Q: What does HSE06 give for Fe$_{5}$Ni$_{7}$ (Cmmm)?
A: The D(E) averaged from about 0.4 eV below to about 0.4 eV above E$_{F}$ is 0.307 states/eV per atom, the spin polarization around the Fermi energy is -31.35 % and the max. atomic spin moment m$_{s}$ is 3.332 Bohr magnetons.

Q: What does PBEsol give for Ta$_{2}$VMn$_{3}$ (P6$_{3}$/mmc)?
A: The D(E) averaged from about 0.4 eV below to about 0.4 eV above E$_{F}$ is 1.333 states/eV per atom, the spin polarization around the Fermi energy is 9.42 % and the max. atomic spin moment m$_{s}$ is 0.530 Bohr magnetons.

Task: estimate the r2SCAN result for MnFePtPd (Imm2).
Answer: D(E) averaged from about 0.4 eV below to about 0.4 eV above E$_{F}$ 0.689 states/eV per atom, VRH shear modulus G 52.55 GPa, Hill-averaged Young's modulus 142.6 GPa, highest zone-center phonon frequency of the computed cell 233.6 cm⁻¹, max. atomic spin moment m$_{s}$ 4.122 Bohr magnetons and ν$_{VRH}$ 0.357

Task: estimate the r2SCAN+rVV10 result for SiSb$_{2}$Te$_{4}$ (R3m) (ordered R3m structure with 10% unlike-atom pairs).
Answer: D(E) averaged from about 0.4 eV below to about 0.4 eV above E$_{F}$ 0.364 states/eV per atom and energy relative to the R$\bar{3}$m ordering with 40% unlike pairs 27.67 meV atom⁻¹

Task: estimate the BEEF-vdW result for V$_{6}$MnCo (Cmmm).
Answer: D(E) averaged from about 0.4 eV below to about 0.4 eV above E$_{F}$ 0.930 states/eV per atom

Task: estimate the PBEsol result for Cr$_{4}$TlGa (P4/nmm) (remark: doubtful).
Answer: D(E) averaged from about 0.4 eV below to about 0.4 eV above E$_{F}$ 0.823 states/eV per atom, spin polarization around the Fermi energy 1.09 % and max. atomic spin moment m$_{s}$ 0.805 Bohr magnetons

Q: What does HSE06 give for Ni$_{8}$Sb$_{2}$P (C2/m) (constrained to the Ni$_{8}$As$_{2}$P lattice)?
A: The D(E) averaged from about 0.4 eV below to about 0.4 eV above E$_{F}$ is 0.310 states/eV per atom.

Q: What does r2SCAN give for Pt$_{4}$PdCo$_{7}$ (P$\bar{1}$)?
A: The D(E) averaged from about 0.4 eV below to about 0.4 eV above E$_{F}$ is 0.905 states/eV per atom, the spin polarization around the Fermi energy is -69.51 % and the max. atomic spin moment m$_{s}$ is 2.030 Bohr magnetons.

Task: estimate the r2SCAN+rVV10 result for MgCoNi3O8 (R-3m) (+3% biaxial strain in the (11-20) plane).
Answer: D(E) averaged from about 0.4 eV below to about 0.4 eV above E$_{F}$ 0.633 states/eV per atom, total energy per atom referenced to zero strain 12.97 meV atom⁻¹ and mean biaxial stress (tension positive) 6.737 GPa

Task: estimate the PBEsol result for In5BP2As4 (P4mm) (remark: doubtful).
Answer: D(E) averaged from about 0.4 eV below to about 0.4 eV above E$_{F}$ 0.390 states/eV per atom

Task: estimate the r2SCAN result for Co$_{3}$Ni$_{3}$GeSi$_{5}$ (Pmm2).
Answer: D(E) averaged from about 0.4 eV below to about 0.4 eV above E$_{F}$ 0.286 states/eV per atom, spin polarization around the Fermi energy -29.92 % and max. atomic spin moment m$_{s}$ 0.675 Bohr magnetons

Task: estimate the HSE06 result for Gd$_{4}$SnPTe$_{2}$ (Imma) (ordered C2/m structure with 46% unlike-atom pairs).
Answer: D(E) averaged from about 0.4 eV below to about 0.4 eV above E$_{F}$ 0.245 states/eV per atom, spin polarization around the Fermi energy 27.49 % and max. atomic spin moment m$_{s}$ 7.100 Bohr magnetons

Task: estimate the PBEsol result for Y4Au4SiGe3 (Cm) (-1.2% biaxial strain in the (010) plane).
Answer: D(E) averaged from about 0.4 eV below to about 0.4 eV above E$_{F}$ 0.321 states/eV per atom, total energy per atom referenced to zero strain 2.980 meV atom⁻¹ and mean biaxial stress (tension positive) -2.054 GPa

Q: What does PBEsol give for HfZrNi$_{8}$As$_{4}$ (Cmmm) (+2% (100) biaxial strain)?
A: The D(E) averaged from about 0.4 eV below to about 0.4 eV above E$_{F}$ is 0.721 states/eV per atom, the total energy per atom referenced to zero strain is 9.533 meV atom⁻¹ and the mean biaxial stress (tension positive) is 5.945 GPa.

Q: What does r2SCAN give for VMnFeMg (P$\bar{4}$3m) (remark: doubtful)?
A: The D(E) averaged from about 0.4 eV below to about 0.4 eV above E$_{F}$ is 0.622 states/eV per atom, the spin polarization around the Fermi energy is -17.97 %, the max. atomic spin moment m$_{s}$ is 3.605 Bohr magnetons and the energy difference ΔE with respect to the F$\bar{4}$3m ordered configuration is -30.38 meV atom⁻¹.

Task: estimate the vdW-DF-C09 result for ReMo$_{3}$SSe$_{7}$ (Pm).
Answer: D(E) averaged from about 0.4 eV below to about 0.4 eV above E$_{F}$ 0.245 states/eV per atom

Q: What does SCAN give for TaRuAl (Amm2)?
A: The D(E) averaged from about 0.4 eV below to about 0.4 eV above E$_{F}$ is 0.748 states/eV per atom.

Q: What does GFN1-xTB (tight binding) give for NbPt$_{3}$S$_{8}$ (P$\bar{3}$m1) (+2.4% (0001) biaxial strain) (remark: doubtful: it relaxed to a cell whose proportions differ from the given one's by over 8%)?
A: The D(E) averaged from about 0.4 eV below to about 0.4 eV above E$_{F}$ is 0.620 states/eV per atom, the total energy per atom referenced to zero strain is 5.319 meV atom⁻¹ and the mean biaxial stress (tension positive) is 2.126 GPa.

Task: estimate the r2SCAN result for Li$_{4}$Co$_{3}$IrTe$_{8}$ (R$\bar{3}$m).
Answer: D(E) averaged from about 0.4 eV below to about 0.4 eV above E$_{F}$ 0.270 states/eV per atom

Q: What does PBEsol+SOC give for NpGa$_{3}$ (P4/mmm) (uniaxial strain ε = +2.25% along [110]) (remark: not the ground state)?
A: The D(E) averaged from about 0.4 eV below to about 0.4 eV above E$_{F}$ is 1.528 states/eV per atom, the max. atomic spin moment m$_{s}$ is 3.046 Bohr magnetons and the maximum absolute local orbital moment is 3.078 Bohr magnetons.
In the lab, unstrained NpGa3 (Pm-3m) shows an ordered moment of 1.5 μB (for Np, Mössbauer spectroscopy).

Q: What does r2SCAN give for AuCu5Sn6 (C2/m) (+2.25% shear strain between [001] and [010])?
A: The D(E) averaged from about 0.4 eV below to about 0.4 eV above E$_{F}$ is 0.332 states/eV per atom.

Q: What does WC give for NaRhAs (P213) (on the lattice of SrRhAs)?
A: The D(E) averaged from about 0.4 eV below to about 0.4 eV above E$_{F}$ is 0.624 states/eV per atom.

Q: What does OFR2 give for Nb$_{2}$Co$_{2}$GeSi (Pmc2$_{1}$)?
A: The D(E) averaged from about 0.4 eV below to about 0.4 eV above E$_{F}$ is 0.556 states/eV per atom.

Task: estimate the r2SCAN result for MnPd$_{4}$CuGa$_{2}$ (P4/mmm) (P = 6 GPa).
Answer: D(E) averaged from about 0.4 eV below to about 0.4 eV above E$_{F}$ 0.347 states/eV per atom and max. atomic spin moment m$_{s}$ 3.905 Bohr magnetons

Task: estimate the MS0 result for TaSi$_{5}$CGe$_{5}$ (P3m1).
Answer: D(E) averaged from about 0.4 eV below to about 0.4 eV above E$_{F}$ 0.361 states/eV per atom

Task: estimate the LDA result for Nb$_{8}$Sn$_{3}$AuC$_{4}$ (Imm2) (P = 6 GPa).
Answer: D(E) averaged from about 0.4 eV below to about 0.4 eV above E$_{F}$ 0.494 states/eV per atom

Task: estimate the PBEsol result for ZrMnPt$_{2}$ (Pmmm) (+1% (001) biaxial strain) (remark: not the ground state).
Answer: D(E) averaged from about 0.4 eV below to about 0.4 eV above E$_{F}$ 0.853 states/eV per atom, max. atomic spin moment m$_{s}$ 2.790 Bohr magnetons, total energy per atom referenced to zero strain 2.336 meV atom⁻¹ and mean biaxial stress (tension positive) 2.339 GPa

Task: estimate the PBEsol result for Mn3FeCoGe3 (P6322).
Answer: D(E) averaged from about 0.4 eV below to about 0.4 eV above E$_{F}$ 0.910 states/eV per atom, spin polarization around the Fermi energy -47.40 % and max. atomic spin moment m$_{s}$ 2.838 Bohr magnetons

Task: estimate the GFN1-xTB (tight binding) result for TaW3SSe7 (P3m1).
Answer: D(E) averaged from about 0.4 eV below to about 0.4 eV above E$_{F}$ 0.326 states/eV per atom

Q: What does WC give for InZrN$_{2}$ (Fd$\bar{3}$m)?
A: The D(E) averaged from about 0.4 eV below to about 0.4 eV above E$_{F}$ is 0.376 states/eV per atom.

Task: estimate the r2SCAN result for Zr$_{4}$Ti$_{4}$CuAg$_{3}$ (Cm) (+1.5% (010) biaxial strain).
Answer: D(E) averaged from about 0.4 eV below to about 0.4 eV above E$_{F}$ 0.781 states/eV per atom, total energy per atom referenced to zero strain 3.609 meV atom⁻¹ and mean biaxial stress (tension positive) 2.079 GPa

Q: What does TPSS give for Ba3TiAl2O9 (P-3m1) (on the lattice of Sr3TiAl2O9)?
A: The D(E) averaged from about 0.4 eV below to about 0.4 eV above E$_{F}$ is 0.664 states/eV per atom.